DFT results

Q: What does PBEsol give for ThMn12-type LaFe12?
A: The mean atomic volume is 12.4 Å3/atom.

Task: estimate the PBEsol result for trigonal Ho2CN2O2 (P-3m1, #164) (under 5 GPa).
Answer: mean atomic volume 13.1 Å3/atom

Task: estimate the LAK result for tetragonal WPt7 (I4/mmm, #139).
Answer: mean atomic volume 16.0 Å3/atom

Task: estimate the r2SCAN result for hexagonal Ni2Mo3O8 (P6_3mc, #186) (+1% uniaxial deformation along [0001]) (remark: doubtful: a label or description may not fit the structure that was computed).
Answer: mean atomic volume 11.2 Å3/atom

Q: What does SevenNet-0 (machine-learned potential) give for cubic PtBi2?
A: The mean atomic volume is 26.6 Å3/atom.
In experiments on it, the volume is 25.08 Å³/atom (diffraction).

Task: estimate the PET-OMat-S (machine-learned potential) result for orthorhombic Mo2Ag3Co3 (Amm2, #38) (-1.5% uniaxial deformation along [010]).
Answer: mean atomic volume 14.8 Å3/atom

Q: What does r2SCAN+D3(BJ)-ATM give for hexagonal Zr5Al4 (P6_3/mcm, #193)?
A: The mean atomic volume is 19.6 Å3/atom.

Q: What does HSE06 give for orthorhombic GeBi2S2Te2 (Pmm2, #25) (under 1 GPa)?
A: The mean atomic volume is 29.7 Å3/atom.